r2SCAN with the coupling to phonons predicts that ThAu2 (P6/mmm, no. 191) has a r2SCAN Sommerfeld coefficient of 4.98 mJ/(mol K²).
DFT-r2SCAN predicts that Mg2AgAl (Fm-3m) has an E_f of -0.04 eV atom⁻¹.
DFT-r2SCAN predicts that La2BiOF (I-4m2) has a modulus of rigidity of 35 GPa and a Young's modulus (Y) of 91 GPa.
Measurements on SO2 (Aea2) find a volume of 18.45 Å³/atom (143 K, diffraction). HSE06+D3 gives sulfur(IV) oxide (SO2) (Aea2, no. 41) a cell volume per atom of 18.1 A^3/atom.
DD-r2SCANH predicts that Al2H3F3 (P1) has a smallest vertical gap relative to the band gap E_g, both from DD-r2SCANH of 0.00 eV.
DFT-r2SCAN gives BeZn2SiAsPSe2 (Pmm2, no. 25) a bulk modulus B_0 of 78 GPa.
HSEsol, of the electrons alone, at long wavelengths gives BaHf2SnS6 (Pmn21, no. 31) a refractive index n of 2.781 and a birefringence Δn of 0.197.
rev-vdW-DF2 gives tetrafluorodiborane (B2F4) (P21/c, no. 14) an E_f of -2.42 eV atom⁻¹.
DFT-r2SCAN predicts that Na6CdCl8 (Fm-3m, no. 225) has a net magnetic moment μ of 0.00 μB per atom.
DFT-r2SCAN gives AgCu2VSe4 (P-42m, no. 111) a bulk modulus B_0 of 33 GPa.
r2SCAN, at 300 K with vibrations gives CdMn4S5 (I4/m) an equilibrium volume at 300 K (r2SCAN + phonons) of 18.26 A^3/atom.
DFT-r2SCAN gives Cs4BaSr3As4O12 (P1, no. 1) a modulus of rigidity of 10 GPa and a Young's modulus (Y) of 25 GPa.